- Ag1 Cl1 [F-43m, No. 216]: r2SCAN+rVV10 average volume per atom 26.2 Å^3/atom [lab value: Ag1 Cl1 (Fm-3m): volume = 21.33 Å³/atom (diffraction)]
- LaSiPS2 [Cc]: r2SCAN enthalpy of formation -1.37 eV per atom
- Co2BeSi [Fm-3m]: r2SCAN mass per unit volume 6.85 g/cm³, energy above the convex hull of competing phases -53 meV per atom, E_coh 4.98 eV per atom, electronic DOS g(EF) 0.28 per eV per atom
- Se3 Zr1 [P21/m, No. 11]: r2SCAN+D3 average volume per atom 24.0 Å^3/atom [lab value: volume = 23.89 Å³/atom (diffraction)]
- CaSiO2(OH)2 [Cc]: DD-r2SCANH calculated electronic band gap 9.42 eV
- LiMnCrO4 [Imma]: PBE average volume per atom 9.9 Å^3/atom
- Fe1 Mo2 O7 [P21/c, No. 14]: r2SCAN+U enthalpy of formation -1.84 eV per atom
- LiVSi2O6 pyroxene: PBE bulk modulus B 119 GPa